Computed values

Ba3La6CoCu2 in P-31m by r²SCAN -> volume 39.0 Å³/atom
MnPt7Si2 in I4/mmm by HSE (remark: not the ground state) -> net magnetic moment 0.47 μB/atom
MgBeSe2(110) in I-42d, 6.0 Å thick layer by GGA-PBEsol -> calculated smallest direct gap 2.365 eV
Sc2AsSb(11-20) in R-3m, 3.9 Å thick layer by HSE -> calculated band gap 1.26 eV
Ta15Ru in Pm-3m by GGA-PBEsol -> density of states within about 0.4 eV of the Fermi level 1.157 states/eV per atom
RhNiCuZn in F-43m, (110) surface, 6.1 Å film by HSE (remark: doubtful) -> work function 4.56 eV
NbRuCu in I4mm, Hf incorporated on the Nb sublattice, on 1 of 9 sublattice sites by PET-MAD-S 1.6 (machine-learned potential) -> substitution energy -0.55 eV
Ta4NiPt in I422 by r²SCAN -> transverse speed of sound in a polycrystal 2.545 km/s, elastic Debye temperature 332.6 K
Cs2SrMnBr6 in P-3m1, neutral native Sr interstitial, pure-element reservoirs, 30-atom supercell by HSE (remark: doubtful: it includes the strain energy of another functional's geometry) -> formation energy 1.99 eV
Sc2TaNbGe2, (001) surface slab, ~15 Å thick by GGA-PBEsol -> lattice constant a 3.882 Å, mean distance to the nearest neighbour 2.766 Å, height between the outermost atoms 12.28 Å
double perovskite Ca2OsInO6, neutral Ca monovacancy, 40-site supercell by CAM-B3LYP (remark: not the ground state; doubtful) -> calculated widest gap near the Fermi level 3.224 eV
BeGePAs in I212121, neutral P monovacancy, pure-element reservoirs, 64-atom supercell by GGA-PBEsol -> formation energy 2.67 eV
Hf2Sn2S5Se3 in Pm, Cl incorporated on the S sublattice (site 2 of 5), on 1 of 10 sublattice sites by HSE06+D3(BJ) -> calculated widest gap near the Fermi level 1.282 eV, calculated gap between filled and empty levels 0.000 eV
Ti2TaAl9 in Fmmm, neutral H at an interstitial site, pure-element reservoirs, 36-atom supercell by OFR2 (remark: doubtful: it includes the strain energy of another functional's geometry) -> formation energy 0.18 eV
WRh3 in C2/m by HSE -> density of states within about 0.4 eV of the Fermi level 0.483 states/eV per atom
LaNi4Zn2 in I4/mmm by vdW-DF2 -> density of states within about 0.2 eV of the Fermi level 0.646 states/eV per atom
TiPtGe2(010) in Pmc21, 6.4 Å thick layer by r2SCAN+rVV10 -> density of states within about 0.2 eV of the Fermi level 0.550 states/eV per atom
NbPdSi in Pnma, Ni incorporated on the Pd sublattice, on 1 of 8 sublattice sites by r²SCAN -> density of states within about 0.4 eV of the Fermi level 0.535 states/eV per atom
Sc2ZrO in P63/mmc by r²SCAN -> formation energy -1.60 eV/atom
HfS3 in P21/m, Bi incorporated on the Hf sublattice, on 1 of 8 sublattice sites by r2SCAN+rVV10 -> calculated widest gap near the Fermi level 1.115 eV; vs lab value: undoped HfS3 (monoclinic P2_1/m, P21/m): band gap = 2.45 eV (single crystal, UV-VIS absorption)
Au2SiSb5Se6 in P1, close pair by GGA-PBEsol -> shortest distance between the two Si atoms 3.530 Å
Ta3Nb8 in C2/m by SOGGA (remark: doubtful: it includes the strain energy of another functional's geometry) -> formation energy 0.01 eV/atom
Gd2O3, (11-20) surface slab, ≈7 Å thick, Gd → Ga substitution at the outermost Gd sites by HISS -> electron affinity 4.15 eV
Rb2NaCuF6 in Fm-3m by SevenNet-l3i5 (machine-learned potential) -> longitudinal speed of sound in a polycrystal 4.229 km/s, transverse speed of sound in a polycrystal 2.344 km/s, elastic Debye temperature 312.0 K